Calculated properties

Within PBEsol, Ca3LaRh4Sn8 [Cm] (at 3 GPa) is found to have a V/N of 21 Å³/atom. Within PBEsol, Bi4SnS7 [Cm] (-4.5% axial strain in the [100] direction) is found to have a V/N of 25 Å³/atom. ordered MgGa0.5Al1.5O4 [R3m] ((10-10) biaxial strain, ε = -1.2%) was studied in SevenNet-l3i5 (machine-learned potential), where its V/N equals 10 Å³/atom. TaBiBa2O6 [C2/m] (-1.5% axial strain in the [010] direction) was studied in PET-OMat-S+D3(BJ) (machine-learned potential), where its V/N equals 16 Å³/atom. Within SevenNet-l3i5 (machine-learned potential), Cu5MnP [P4/mmm] (remark: doubtful: it relaxed to a cell whose proportions differ from the given one's by over 8%) is found to have a V/N of 13 Å³/atom. Within rVV10, C7H6P2 [P2_1] (remark: doubtful: the cell isn't fully relaxed) is found to have a V/N of 12 Å³/atom. Within PBEsol, Ta2ZnC [R-3m] is found to have a V/N of 14 Å³/atom. Within vdW-DF3-opt1, GaScIn2N4 [I-4m2] is found to have a V/N of 12 Å³/atom. Experimentally, Cr2N (P-31m) at ambient pressure has a volume of 9.97 Å³/atom (diffraction). Within PBEsol, β-Cr2N [P-31m] (at a pressure of 8 GPa) is found to have a V/N of 9 Å³/atom. Within GFN1-xTB (tight binding), ordered In0.25Ga0.75P [P-4m2] is found to have a V/N of 23 Å³/atom. Within PBEsol, In4BiS3 [I4/mmm] (at 3 GPa) is found to have a V/N of 23 Å³/atom. Within r2SCAN, CaRbSbCl6 [P312] is found to have a V/N of 34 Å³/atom. ordered FeTe0.5Se0.5S [Pm] was studied in PET-OMat-S (machine-learned potential), where its V/N equals 17 Å³/atom. CoZrScSi2 [C2/m] was studied in N12, where its V/N equals 15 Å³/atom. In the lab, C52H32N6 (P-1) shows a volume of 10.63 Å³/atom (295 K, diffraction). Within r²SCAN+D3(BJ), C52H32N6 [P-1] (remark: doubtful: the cell isn't fully relaxed) is found to have a V/N of 10 Å³/atom. In the lab, CrGa (R-3m) shows a volume of 13.78 Å³/atom (diffraction). Within SevenNet-0 (machine-learned potential), CrGa [Fd-3m] is found to have a V/N of 14 Å³/atom. Within PBEsol, Li2AgNaRb4Te4 [I-42m] is found to have a V/N of 33 Å³/atom. Within PET-MAD-S 1.6 (machine-learned potential), Zr3VC2P2 [P-3m1] is found to have a V/N of 14 Å³/atom. Within PET-MAD-S 1.6 (machine-learned potential), In5AlAs6 [P31m] is found to have a V/N of 27 Å³/atom. GaLi2RhSc4 [R-3m] was studied in MACE-MPA-0 (machine-learned potential), where its V/N equals 18 Å³/atom. Within PET-MAD-S 1.6 (machine-learned potential), GaAuAg2F6 [C2/m] is found to have a V/N of 14 Å³/atom. Within PET-MAD-S 1.6 (machine-learned potential), L12 TiAl3 [Pm-3m] is found to have a V/N of 16 Å³/atom. Within r2SCAN, FeSbO4 [I41md] is found to have a V/N of 11 Å³/atom. Au4SrSb4 [I4/m] was studied in PET-MAD-S 1.6 (machine-learned potential), where its V/N equals 28 Å³/atom. Within r²SCAN+SOC, Sc3GeN [Pm-3m] (at a pressure of 12 GPa) is found to have a V/N of 15 Å³/atom. Within PET-OMat-S (machine-learned potential), AlCu4Ni2 [R3m] ((0001) biaxial strain, ε = -0.8%) is found to have a V/N of 12 Å³/atom. HgSnZn2Te4 [C2/m] was studied in PBEsol, where its V/N equals 25 Å³/atom. Within MACE-MPA-0 (machine-learned potential), Bi2Ba4S [I4/mmm] (at a pressure of 4.5 GPa) is found to have a V/N of 40 Å³/atom. Li2TeCl6 [P-31m] (+1.5% axial strain in the [1-100] direction) was studied in SevenNet-l3i5+D3(BJ) (machine-learned potential), where its V/N equals 23 Å³/atom. In3GaBSb5 [R3m] was studied in r2SCAN, where its V/N equals 31 Å³/atom. Within MACE-MPA-0 (machine-learned potential), Ba3Ga4Ge2 [C2/m] (+1.5% biaxial strain in the (001) plane) is found to have a V/N of 29 Å³/atom. CrO2Cl2 [P2_1] (at a pressure of 1.5 GPa) was studied in HSE06+D3, where its V/N equals 20 Å³/atom.